DD-r2SCANH run on RbLiWO4 in I-4 finished: theoretical widest gap near the Fermi level = 8.844 eV, theoretical gap between filled and empty levels = 8.844 eV
r²SCAN run on BaCu2O2 in I41/amd finished: lattice constant a = 5.726 Å, lattice constant c = 10.06 Å; vs observed: a = 5.722, c = 10.064 Å (diffraction)
r²SCAN run on Pd₇In, (100) slab, roughly 8 Å in thickness, outermost In sites occupied by Al finished: theoretical band gap = 0.00 eV
HSE12s run on HfZrTiS₆ in Cm, isolated sheet, 2-layer-thick film (remark: doubtful: the run may have ended in a false, metastable or unconverged electronic or spin state) finished: theoretical smallest direct gap = 1.550 eV
WC run on LaCrS₃ in Pnma, Sb_S (next to 2 Cr), 1-in-24 replacement (remark: doubtful: it includes the strain energy of another functional's geometry) finished: substitution energy = 2.92 eV
HSE run on InGa7P8 in R3m finished: lattice constant a = 3.901 Å, lattice constant c = 76.63 Å
HSE run on RhIn5 in Pmma, Tl substituting for In (site 2 of 4), 1 in 20 finished: substitution energy = 0.13 eV
HSE run on GaAlP₂ in R3̄m, (112̄0) surface, film thickness 5.8 Å finished: surface energy = 1.03 J/m²
r²SCAN run on Sr₂SiF₈ in C2/m, (001) surface, film thickness 4.4 Å finished: ionization energy = 8.26 eV
r2SCAN+D3(BJ)-ATM+SOC run on Sc2Hf3N4 in P-3m1, (10-11) surface, 10.8 Å film (remark: doubtful: it includes the strain energy of another functional's geometry) finished: surface energy = 2.57 J/m²
HISS run on K2MnCl4Br2 in I4/mmm, (101) surface, 22.6 Å film finished: theoretical band gap = 1.66 eV
HSE12 run on EuZnSbF in P4/nmm, (101) surface, 7.7 Å film finished: largest spin moment on one atom = 6.888 μB
HSE run on HfVZrCrN₄ in Pmm2 finished: Poisson's ratio (Hill average) = 0.208, longitudinal speed of sound in a polycrystal = 7.469 km/s, transverse speed of sound in a polycrystal = 4.533 km/s, elastic Debye temperature = 678.8 K
r2SCAN+SOC run on Pb₇S₆Te in R3̄m, Se_Te, 1-in-4 replacement finished: substitution energy = -0.38 eV
r²SCAN run on Nb₂C (niobium hemicarbide) in P3̄m1, Y_Nb, 1-in-18 replacement finished: density of states within about 0.4 eV of the Fermi level = 0.488 states/eV per atom
MACE-MPA-0 (machine-learned potential) run on Sc₆WSb₂ in P6̄2m finished: shear modulus (Hill average) = 32.49 GPa, Young's modulus (Hill average) = 82.48 GPa, elastic constant C11 = 97.89 GPa, elastic constant C12 = 37.19 GPa, elastic constant C13 = 46.48 GPa, elastic constant C33 = 80.86 GPa